DFT results

YInN2 [P3m1]
functional: PBE0
theoretical band gap: 2.20 eV

Na3InCl6 [R-3]
functional: PET-OMAD-S (machine-learned potential)
bulk modulus: 22 GPa

HfSbBi [P4/nmm]
functional: mBEEF
volume: 25.1 Å³/atom

Ca3Zn [P-6m2]
functional: r2SCAN+D3(BJ)
volume: 35.2 Å³/atom

C54 titanium disilicide
functional: TM
volume: 13.7 Å³/atom
observed: volume 14.14 Å³/atom (diffraction)

BaScSiF [P4/nmm]
functional: HSE06
theoretical band gap: 1.37 eV

Sr2ZnO2Cl2 [C2/m]
functional: r2SCAN
theoretical band gap: 4.45 eV
observed: Sr2ZnO2Cl2 (I4/mmm): band gap 3.66 eV (powder, 295 K, diffuse reflectance)

La2YTi [Pmmm]
functional: rev-vdW-DF2
formation energy: 0.19 eV/atom

RbNaMg2Bi2 [P4mm]
functional: PBEsol
bulk modulus: 18 GPa

SmSb2O4Br [P4/mmm]
functional: PBEsol
remark: without LO-TO splitting
highest zone-center phonon frequency: 511 cm-1

VFe [P2_1/m]
functional: CHGNet 0.3.0 (machine-learned potential)
remark: not the ground state; doubtful: the cells may differ in a second way, such as a distortion that only some of them made, so their differences needn't come from the stated change; without LO-TO splitting
highest zone-center phonon frequency: 239 cm-1

lithium platinate [C2/m]
functional: B3LYP
theoretical smallest direct gap: 4.104 eV
observed: band gap 2.3 eV (UV-visible reflectance)